Computed values

lithium iron(II) phosphate (LiFePO4) (space group Pnma), (001) biaxial strain, ε = +0.5%
functional: LAK
net moment: 0.57 μB/atom
measured: unstrained LiFePO4 (orthorhombic olivine, Pnma): saturation moment per atom = 0.6286 μB (single crystal, in a saturating field, 5 K, pulsed-field magnetization)

ordered MnS0.5Te0.5 (space group Cm)
functional: DFT (LDA)
net moment: 0.00 μB/atom

Co10Pd5Ni (space group Pm)
functional: DFT (PBEsol)
net moment: 1.27 μB/atom

Ir2MnF12 (space group I-42d)
functional: PBE+U
net moment: 0.07 μB/atom

Ni2Ti2O7 (space group C2/m)
functional: PBE+U
net moment: 0.00 μB/atom

NiFe (space group R-3m)
functional: DFT (PBEsol)
net moment: 1.59 μB/atom
measured: Fe0.5Ni0.5 (alloy, Fm-3m): saturation moment per atom = 1.65 μB (magnetisation)

Ag2CuTi (space group P4/mmm), at 16 GPa
functional: DFT (r2SCAN)
net moment: 0.53 μB/atom

copper(II) diselenite (CuSe2O5) (space group C2/c), biaxially strained by +1.5% in the (010) plane, cell otherwise fixed
functional: LDA+U
remark: not the ground state
net moment: 0.00 μB/atom